PrNiGe (P63/mmc) was studied in DFT (PBE), where its cell volume per atom equals 20.9 Å³ per atom.
Experimentally, Mg(ClO4)2 (P21/c) has a formation enthalpy of -135.97 kcal/mol (298 K). Experimentally, Mg(ClO4)2 (P21/c) has a volume of 12.82 Å³/atom (296 K, diffraction). magnesium perchlorate (I4̄m2, No. 119) (compare: mixture) was studied in RPBE, where its volume calculated with the RPBE functional equals 13.97 Å³ per atom and its RPBE formation energy equals -0.163 eV atom⁻¹.
potassium peroxide (Cmce, No. 64) was studied in hybrid DFT (HSE06), where its theoretical Eg^dir equals 4.23 eV.
Within r²SCAN+rVV10, Ge₂SiO₆ (Cm, No. 8) is found to have a bulk modulus of 84 GPa.
Experiment gives YCl3 (C2/m) a volume of 31.05 Å³/atom (diffraction). Within r²SCAN+D4, yttrium chloride (C2/m, No. 12) is found to have a cell volume per atom of 30.8 Å³ per atom.
ordered FeSb₀.₅As₀.₅ (Pmmn, No. 59) was studied in DFT (r2SCAN), where its crystallographic density Dx equals 7.70 g/cm³, its decomposition energy ΔEd (compound minus competing phases) equals 77 meV/atom, its cohesive energy per atom equals 3.66 eV atom⁻¹ and its DOS at the Fermi level equals 0.64 per eV per atom.
RhRb₃O₄ (I4/mmm, No. 139) was studied in DFT (r2SCAN), where its maximum local magnetic moment equals 1.32 μ_B and its magnetic polarization J equals 0.29 T.
barium manganese arsenide (I4/mmm, No. 139) was studied in r²SCAN+rVV10, where its crystallographic density Dx equals 5.75 g/cm³ and its cohesive energy per atom equals 4.05 eV atom⁻¹.
Within DFT (PBE), KNa2AuO2 (Pnnm) is found to have a magnetic moment per atom of 0.00 μ_B/atom.
Tl₂TeCl₆ (Fm3̄m, No. 225) was studied in DFT (r2SCAN), where its electronic part of the relative permittivity at the r²SCAN level equals 4.25.
Within DFT (r2SCAN), PbLi₂Na₂O₄ (C2/m, No. 12) is found to have a cell volume per atom of 12.6 Å³ per atom.
Zr₂CsO₃N (P1̄, No. 2) was studied in r²SCAN+rVV10, where its magnetic moment per atom equals 0.00 μ_B/atom.
Within DFT (r2SCAN), Co2Ni7H (P-31m) is found to have a FM stabilisation energy against the most favourable competing order of 25 meV per magnetic atom.
RuTh₂C₂ (I4/mmm, No. 139) was studied in DFT (r2SCAN), where its magnetic moment per atom equals 0.00 μ_B/atom.
CdAlBiTe (R3m) was studied in hybrid DFT (HSE06), where its theoretical Eg^dir equals 0.56 eV.
Within DFT (PBE), Rh₂ScLi (Fm3̄m, No. 225) is found to have an E_form of -0.58 eV atom⁻¹.
Within r²SCANh, W₂La₃N₇ (Fmm2, No. 42) is found to have a theoretical energy band gap of 1.50 eV.
CsMnCr(CN)6 (F-43m) was studied in DFT (r2SCAN), where its E_form equals -0.05 eV atom⁻¹.
InPtTa (F4̄3m, No. 216) was studied in DFT (r2SCAN), where its crystallographic density Dx equals 13.52 g/cm³, its decomposition energy ΔEd (compound minus competing phases) equals 66 meV/atom and its cohesive energy per atom equals 5.82 eV atom⁻¹.
Within GW (G0W0@r²SCAN), Sn₂Rb₂O₃ (R3̄m, No. 166) (start: r²SCAN) is found to have a theoretical energy band gap of 2.41 eV.
Within DD-r²SCANH with spin-orbit coupling, LuOCl (R-3m) is found to have an offset of the lowest direct gap above the band gap computed with DD-r²SCANH of 0.25 eV.
Within DFT (r2SCAN), Nb2MnCo2Ga (R-3m) is found to have an E_form of -0.19 eV atom⁻¹.
LiAl2Cr3O8 (R3m) was studied in r²SCAN+U, where its crystallographic density Dx equals 4.26 g/cm³ and its decomposition energy ΔEd (compound minus competing phases) equals 16 meV/atom.
AlV₃ (Fm3̄m, No. 225) was studied in DFT (PBE), where its maximum local magnetic moment equals 1.32 μ_B, its magnetic polarization J equals 0.00 T, its modulus of the electron spin polarization P(EF) equals 0.0 % and its FM stabilisation energy against the most favourable competing order equals -61 meV per magnetic atom.